Calculated properties

DFT (r2SCAN) run on Ca2Au3Ga [Pmm2] finished: volume per atom = 22.2 Å^3/atom
hybrid DFT (HSE06) run on Cl4CuY [I-4] finished: volume per atom = 31.4 Å^3/atom
PBEsol+D3 run on AsGaO4 [I4_1/amd] finished: volume per atom = 10.6 Å^3/atom [expt.: AsGaO4 (P3121): volume = 13.61 Å³/atom (173 K, diffraction)]
CHGNet 0.3.0 (machine-learned potential) run on AuBa2Cu [P6_3/mmc], under uniaxial strain of +0.75% in the [1-100] direction finished: volume per atom = 38.5 Å^3/atom
MACE-MPA-0 (machine-learned potential) run on BaMg2Sb2 [I4/mmm] finished: volume per atom = 31.5 Å^3/atom [expt.: BaMg2Sb2 (P-3m1): volume = 31.92 Å³/atom (diffraction)]
DFT (PBEsol) run on HfN3NbZr [P3m1] finished: volume per atom = 11.2 Å^3/atom
PET-MAD-S 1.6 (machine-learned potential) run on Sr2AuN [R3m] finished: volume per atom = 24.1 Å^3/atom [expt.: Sr2AuN (Cmcm): volume = 23.61 Å³/atom (diffraction)]
SOGGA run on As3Ga2In2Sb [P3m1] finished: volume per atom = 26.6 Å^3/atom
OFR2 run on MgPd2Zn3 [P6/mmm] finished: volume per atom = 15.7 Å^3/atom
SevenNet-l3i5 (machine-learned potential) run on GaIr2Zn [I4/mmm] finished: volume per atom = 14.1 Å^3/atom
DFT (LDA) run on As3CuPb2 [Cc], ε_biax = -1.5% in the (010) plane finished: volume per atom = 26.4 Å^3/atom
GFN1-xTB (tight binding) run on wurtzite InN finished: volume per atom = 17.4 Å^3/atom [expt.: volume = 15.39 Å³/atom (diffraction)]
DFT (LDA) run on PdAg8 [I4/mmm] finished: volume per atom = 15.8 Å^3/atom
DFT (PBEsol) run on GeSi3TaW [P4mm], ε_biax = -1.6% in the (100) plane finished: volume per atom = 14.0 Å^3/atom
DFT (PBEsol) run on Au2Mo [Fd-3m] finished: volume per atom = 17.1 Å^3/atom
DFT (r2SCAN) run on Sc2SbBi [P63/mmc], at 2 GPa finished: volume per atom = 25.8 Å^3/atom